Computed values

HSE06+D3 run on C4H5ClN2O4 in P21/c finished: theoretical lowest direct band-gap energy E_dir = 4.733 eV
PBEsol+D3 run on ordered Cd0.125Zn0.875O in P3m1 finished: theoretical lowest direct band-gap energy E_dir = 0.301 eV
B3PW91 run on Sn4GeS4Se6 in P3m1 finished: theoretical lowest direct band-gap energy E_dir = 1.530 eV
SCAN0 run on Zr3PtS6Se2 in P3m1 finished: theoretical lowest direct band-gap energy E_dir = 2.651 eV
hybrid DFT (HSE06) run on La2STeH2 in P-3m1 finished: theoretical lowest direct band-gap energy E_dir = 2.517 eV, directional harmonic mean hole mass ⟨1/m_h*⟩⁻¹ = 0.643 m₀
hybrid DFT (HSE06) run on LiYTi2O6 in R3, on the lattice of LiScTi2O6 finished: theoretical lowest direct band-gap energy E_dir = 4.949 eV
GW (G0W0 from r2SCAN) run on C6H9FO4 in P212121 finished: theoretical lowest direct band-gap energy E_dir = 8.011 eV
hybrid DFT (HSE06) run on NaZn4As3 in P4/mmm finished: theoretical lowest direct band-gap energy E_dir = 0.834 eV
hybrid DFT (HSE06) run on Ba2BiTaO6 in C2/m, -0.75% uniaxial strain along [001] finished: theoretical lowest direct band-gap energy E_dir = 3.598 eV, median energy of optical transitions = 8.602 eV, elastic strain energy = 0.536 meV per atom, axial stress under uniaxial loading (tensile positive) = -1.293 GPa; vs experiment: Ba2BiTaO6 (R-3): band gap 3.2 eV (film, 40 nm, optical absorption)
hybrid DFT (HSE06) run on CuBiS2 in R-3m finished: theoretical lowest direct band-gap energy E_dir = 1.583 eV; vs experiment: CuBiS2 (Pnma): band gap 1.65 eV (approximate value)
DFT-LDA run on Ge2Bi2Se5, sheet, +0.5% biaxial strain in its plane finished: theoretical lowest direct band-gap energy E_dir = 0.696 eV
CAM-B3LYP run on Na2ZnSiSe4 in I-4, under an applied pressure of 6 GPa finished: theoretical lowest direct band-gap energy E_dir = 5.924 eV
hybrid DFT (HSE06) run on ordered AlP0.5Sb0.5 in Pmc21 finished: theoretical lowest direct band-gap energy E_dir = 1.453 eV
rSCAN run on chalcopyrite magnesium silicon phosphide in I-42d, uniaxially strained by +1% along [100] finished: theoretical lowest direct band-gap energy E_dir = 1.574 eV; vs experiment: unstrained MgSiP2 (chalcopyrite, I-42d): band gap 2.34 eV (UV-vis-NIR transmittance)
hybrid DFT (HSE06) run on Bi2GeO5 in Cmc21, uniaxially strained by -1.2% along [010] finished: theoretical lowest direct band-gap energy E_dir = 3.906 eV; vs experiment: Bi2GeO5 (orthorhombic, Cmc21): optical gap 3.35 eV (powder, nanostructure, from absorption edge near 370 nm, nanosheet microflowers, UV-vis diffuse reflectance)
rMS-RPBEl run on scandium thiophosphate (ScPS4) in P-1 finished: theoretical lowest direct band-gap energy E_dir = 2.249 eV
M06-2X run on Ag4Hg2SiGeSe4Te4 in C2 finished: theoretical lowest direct band-gap energy E_dir = 3.492 eV
r2SCAN+D3(BJ) run on C28H20N2O4 in C2/c, under an applied pressure of 3 GPa finished: theoretical lowest direct band-gap energy E_dir = 1.332 eV
r2SCAN+rVV10 run on C14H14N4S4 in P-1 (remark: doubtful: the gap is so narrow that the bands may be crossed or inverted) finished: theoretical lowest direct band-gap energy E_dir = 0.133 eV
r2SCAN0 run on AsSb3S3Te3 in Pm finished: theoretical lowest direct band-gap energy E_dir = 1.144 eV
r2SCAN+D3(BJ) run on (benzene)tricarbonylchromium (C9H6CrO3) in P21/m, under an applied pressure of 3 GPa finished: theoretical lowest direct band-gap energy E_dir = 3.334 eV
vdW-DF3-opt2 run on Na2NiO3 in C2/m finished: theoretical lowest direct band-gap energy E_dir = 0.828 eV
BLYP run on PbHfS3 in R-3 finished: theoretical lowest direct band-gap energy E_dir = 1.812 eV
DFT-LDA run on ordered Mg0.4Cd0.6Se0.6Te0.4 in R3m finished: theoretical lowest direct band-gap energy E_dir = 0.269 eV